Computed values

At the LDA level, Ca2Se3 (space group P-1, no. 2) shows a Θ_D (elastic) of 250.7 K.
According to optB86b-vdW, SrScSb (space group I4/mmm) has an electronic density of states near the Fermi level (within about 0.2 eV) of 1.272 states/eV per atom.
According to HSE, Cu2GeSe3 (space group Cc, no. 9) has a calculated electronic band gap of 0.50 eV. As measured, Cu2GeSe3 (Cc) has a band gap of 0.81 eV (300 K, optical absorption edge).
According to r2SCAN+rVV10, Mo4SSe3Te4 (space group Cm, no. 8) (+1.2% shear strain between [010] and [100]) has a CBM effective mass of 0.63 m_e.
At the PBEsol+SOC level, HfPdAu (space group I4mm, no. 107) (on the lattice of HfPdCu) shows an electronic density of states near the Fermi level (within about 0.2 eV) of 0.346 states/eV per atom.
At the PBEsol+SOC level, Mn3Si (space group Pm-3n, no. 223) shows an electronic density of states near the Fermi level (within about 0.2 eV) of 1.408 states/eV per atom, a maximum atom-resolved spin moment of 0.575 μ_B and a maximum absolute local orbital moment of 0.010 μ_B. As measured, Mn3Si (Heusler type, Fm-3m) has an ordered moment of 2 μB (for Mn, Mn I site, approximate).
According to r²SCAN, Co3Pt3NiSn (space group Amm2, no. 38) has an electron spin polarization in an energy window around E_F of -62.36 % and a maximum atom-resolved spin moment of 1.977 μ_B.
According to PET-OMAD-S (machine-learned potential), Ag7Ga (space group Pmmm, no. 47) has a V/N of 16.5 Å³ per atom.
According to r2SCAN+D3(BJ), TaPtSe4 (space group P-3m1, no. 164) has a V/N of 22.2 Å³ per atom.
According to HSE, YScTi2V2Ir4 (space group C222) (-1.5% biaxial strain in the (001) plane) has a V/N of 17.7 Å³ per atom.
According to r²SCAN, CoPt2Fe (space group P4/mmm, no. 123) has a magnetic moment of 1.50 Bohr magnetons per atom.
At the LDA level, C18H10Br2N2O4 (space group P21/c, no. 14) (at 1 GPa) shows a V/N of 9.9 Å³ per atom. When C18H10Br2N2O4 (P21/c) at ambient pressure is measured, the volume is 11.16 Å³/atom (300 K, diffraction).
At the BEEF-vdW level, CuSn (space group I4/mmm, no. 139) shows an electronic density of states near the Fermi level (within about 0.2 eV) of 0.352 states/eV per atom and a Fermi-surface average of v_F of 10.31 10⁵ m/s.
According to GGA-PBEsol, In2Al6Sb5As3 (space group P3m1, no. 156) (-1.5% biaxial strain in the (0001) plane, other dimensions held) has a total energy per atom referenced to zero strain of 5.484 meV atom⁻¹ and an average of the two in-plane principal stresses (tension taken as positive) of -2.133 GPa.
According to rev-vdW-DF2, TiSeS4 (space group P2/m, no. 10) (-1.2% biaxial strain in the (100) plane) has a calculated direct gap E_g,dir of 0.617 eV.
According to r²SCAN, Ca3CuN2O (space group P4/mmm) (+1% uniaxial strain along [001]) has a mean lateral strain ε_lat of -0.223 %.